First-principles data

1. RuPt2Ni2Co5 [P4mm]: PET-OMat-S (machine-learned potential) formation energy 0.12 eV per atom
2. orthorhombic ordered Cs₁.₅Rb₀.₅Se [Ibam]: LAK (remark: doubtful: it includes the strain energy of another functional's geometry) formation energy -1.25 eV per atom
3. orthorhombic CoPd [Pmma], +3% biaxial strain parallel to (001), zero out-of-plane strain: vdW-DF computed band gap 0.00 eV [observed: unstrained Pd0.5Co0.5 (alloy): band gap 0 eV (metallic, no gap)]
4. Cd2LaPt [Cmcm]: BEEF-vdW volume 24.4 Å³ per atom
5. monoclinic Na₅AgAs₂S₈ [Pm], uniaxial strain ∥ [010]: -0.75%: DFT-HSE06 computed smallest direct gap 2.980 eV
6. In2TiS3 [P21/m]: DFT (LDA) computed band gap 0.00 eV
7. orthorhombic BeBr₂ [Ibam]: HSE06@PBE computed band gap 6.52 eV
8. InAl2PSb2 [Cm]: OFR2 (remark: doubtful: it includes the strain energy of another functional's geometry) formation energy -0.28 eV per atom
9. Cd6OTe5 [P3m1]: DFT-r2SCAN formation energy -0.53 eV per atom
10. orthorhombic MnMoPtNi [Pmmm]: DFT-r2SCAN (remark: doubtful) net magnetic moment 0.24 μB per atom
11. trigonal CaMnTeSO₈ [P3m1], using the CaMgTeSO₈ cell parameters: DFT-r2SCAN (remark: doubtful) hole mass (harmonic mean over directions) 3.216 m_e
12. trigonal Al₃B₃N₄As₂ [P3m1], -1.5% biaxial strain parallel to (0001), zero out-of-plane strain: rev-vdW-DF2 density of states within about 0.4 eV of the Fermi level 0.099 states/eV per atom, energy relative to the unstrained cell 5.592 meV/atom, mean in-plane stress, positive in tension -5.370 GPa
13. MgBeGe2P4 [I-4]: DFT-r2SCAN hole mass (harmonic mean over directions) 0.320 m_e, shear modulus (Hill average) 48.10 GPa, Young's modulus (Hill average) 120.4 GPa, elastic constant C11 124.4 GPa, elastic constant C12 56.30 GPa
14. rhombohedral Ag₃Cu₃Sn₂ [R3m], at 6 GPa: DFT-r2SCAN computed band gap 0.00 eV
15. Ba3PtPd8 [R-3m], on the lattice of Ca3PtPd8: DFT-HSE06 density of states within about 0.4 eV of the Fermi level 0.460 states/eV per atom
16. rhombohedral V₄Cr [R3̄m], uniaxial strain ∥ [0001]: -3%: DFT-HSE06 density of states within about 0.2 eV of the Fermi level 1.046 states/eV per atom
17. orthorhombic WNi₃ [Pmmn]: TPSS density of states within about 0.4 eV of the Fermi level 0.678 states/eV per atom
18. trigonal Cd₅ZnSSe₅ [P3m1], -3% biaxial strain parallel to (0001), zero out-of-plane strain: DFT-PBEsol (remark: doubtful: two programs disagree under PBEsol) energy relative to the unstrained cell 19.58 meV/atom
19. tetragonal Pt₄Cu₂InGa [I4/mmm]: DFT-r2SCAN computed band gap 0.00 eV
20. monoclinic IrPt₂PdSi₄ [Pm], (010) biaxial strain, ε = -1%: DFT (LDA) computed band gap 0.00 eV
21. tetragonal CoPtAs [P4/nmm]: DFT-PBEsol volume 13.6 Å³ per atom
22. hexagonal La₅ZnPb₃ [P6₃/mcm], (0001) biaxial strain, ε = -1.6%: r2SCAN+rVV10 volume 31.3 Å³ per atom
23. monoclinic NiPtTe₁₀ [C2/m], +2% biaxial strain parallel to (001), zero out-of-plane strain: PBEsol+DMFT largest lasting moment of a d shell in the paramagnet 0.116 μB, largest instantaneous moment of a d shell 1.026 μB, mass enhancement of the quasiparticles 1.068
24. cubic RuZn [Pm3̄m]: DFT-PBEsol (remark: doubtful) density of states within about 0.2 eV of the Fermi level 1.228 states/eV per atom, mean Fermi velocity 3.981 10⁵ m/s, largest spin moment on one atom 0.707 μB
25. tetragonal LaPtPb₂Si [I4mm]: rev-vdW-DF2 elastic constant C33 84.85 GPa, elastic constant C44 14.17 GPa, Poisson's ratio (Hill average) 0.397, longitudinal speed of sound in a polycrystal 2.947 km/s, transverse speed of sound in a polycrystal 1.219 km/s, elastic Debye temperature 139.5 K
26. tetragonal TaMn₂Ga [P4/mmm], (001) biaxial strain, ε = +1.2%: DFT-PBEsol volume 13.1 Å³ per atom
27. rhombohedral CdSiO₃ [R3̄c], using the ZnSiO₃ cell parameters: M11 computed band gap 11.09 eV [observed: unstrained CdSiO3 (P21/c): band gap 5.1 eV (powder, 10 K, synchrotron UV-VUV luminescence excitation edge)]
28. tetragonal ordered In₀.₆Ga₀.₄Sb [I4̄m2]: DFT-r2SCAN lattice constant a 4.517 Å, lattice constant c 32.00 Å, density 5.559 g/cm³, mean distance to the nearest neighbour 2.744 Å, shortest distance from In to its first shell of neighbours 2.815 Å, longest distance from In to its first shell of neighbours 2.821 Å
29. hexagonal CaSb [P6₃/mmc], (0001) biaxial strain, ε = +4.5%: TPSSh volume 35.1 Å³ per atom
30. Cu2MgSnS2Se2 [C2]: PET-OMAD-S (machine-learned potential) volume 21.8 Å³ per atom
31. RuIn2 [P4/mmm]: MACE-MPA-0 (machine-learned potential) shear modulus (Hill average) 51.63 GPa, Young's modulus (Hill average) 130.4 GPa, Poisson's ratio (Hill average) 0.262, longitudinal speed of sound in a polycrystal 4.352 km/s, transverse speed of sound in a polycrystal 2.470 km/s, elastic Debye temperature 293.4 K
32. trigonal PtNiCu₂Al₆ [P3m1], (0001) biaxial strain, ε = +1%: DFT-PBEsol volume 15.0 Å³ per atom